Calculated properties

When orthorhombic GaSm$_{3}$O$_{6}$ (Cmc2$_{1}$) is calculated with r²SCAN, the cell volume per atom is 14.2 Å³/atom. Experiment gives it a volume of 14.28 Å³/atom (diffraction). We ran r²SCAN on cubic Mg$_{2}$Ge and found that its cell volume per atom is 21.5 Å³/atom. When Si2Se (Pmmn) is calculated with rev-vdW-DF2, the cell volume per atom is 22.0 Å³/atom. We ran r²SCAN+D4 on triclinic C$_{13}$H$_{9}$N$_{5}$Cl$_{2}$ (P$\bar{1}$) and found that its cell volume per atom is 11.0 Å³/atom. When monoclinic Mg$_{2}$Ge$_{2}$AsP$_{3}$ (C2) is calculated with r²SCAN, the cell volume per atom is 22.7 Å³/atom. We ran r²SCAN on MgNbH4 (P4/mmm) and found that its cell volume per atom is 8.1 Å³/atom. When ZnIn2SnP4 (I-42m) is calculated with r²SCAN+rVV10, the cell volume per atom is 23.9 Å³/atom. We ran r²SCAN on Ni7GaAs2 (I4/mmm) and found that its cell volume per atom is 12.3 Å³/atom. We ran r²SCAN+rVV10 on orthorhombic InNaK$_{2}$Sb$_{2}$ (Cmce) and found that its cell volume per atom is 33.3 Å³/atom. When trigonal MnLiRb$_{2}$H$_{6}$ (P$\bar{3}$m1) is calculated with r²SCAN, the cell volume per atom is 14.7 Å³/atom. When orthorhombic Sn$_{2}$Ga$_{2}$Co$_{3}$ (Immm) is calculated with r²SCAN, the cell volume per atom is 14.9 Å³/atom. When Bi3IrO7 (Cmcm) is calculated with r²SCAN, the cell volume per atom is 14.0 Å³/atom.